compound; symmetry; case; method; result; measured
ScZr6N8; Fm-3m; -; r2SCAN, with independent particles; "365 nm k value of the film 1.07; Re(ñ) of the film at 365 nm 2.57"; -
Tm3S4; I4/mmm; -; r2SCAN+rVV10, from the optical spectrum; plasma frequency ω_p of the free electrons 3.97 eV; -
Nd2BiO2; Cmce; -; r2SCAN+rVV10; average volume per atom 22 Å3/atom; -
paramelaconite (Cu4O3); -; -; r2SCAN+U; average volume per atom 12 Å3/atom; volume 12.09 Å³/atom (diffraction)
W2Si3As3SeS3; R3; -; HSE06; computed minimum direct band gap 1.64 eV; -
Ti3Ge; Cmcm; -; r2SCAN; Fermi speed 2.11 10⁵ m/s; -
HfTi4N5; I4/mmm; spin-orbit: if heavy; Eliashberg theory (on r2SCAN's linear response, with PBEsol's spin-orbit correction); "isotropic Eliashberg T_c 14.3 K; anisotropic Eliashberg T_c (r2SCAN, with any spin-orbit correction) 14.8 K; λ 0.87; ω_log (r2SCAN, with any SOC correction) 28.9 meV; Sommerfeld coefficient γ (r2SCAN, SOC-corrected where applicable) 18.57 mJ/(mol K²); London magnetic penetration depth of the defect-free crystal (r2SCAN plus any SOC correction) 38 nm"; -
Hf2N (dihafnium nitride); R-3m; (10-17) slab; r2SCAN+rVV10; work function Φ 3.6 eV; -
OsTe3; Pnnm; -; r2SCAN+rVV10; ΔH_f 0.0 eV/atom; -
Al2SnS4; I4; gap: HSE06, wavelength: 532, pitch: 239, height: 266; Meep, on r2SCAN with the gap of HSE06; flat-lens zone efficiency at λ = 532 nm 70 %; -
Zr7Al; Fm-3m; -; r2SCAN; "shear modulus μ 35 GPa; E-modulus 94 GPa"; -
SrPtAl4Ge2 (001); P4/mmm; -; r2SCAN; γ_surf 0.5 J/m²; -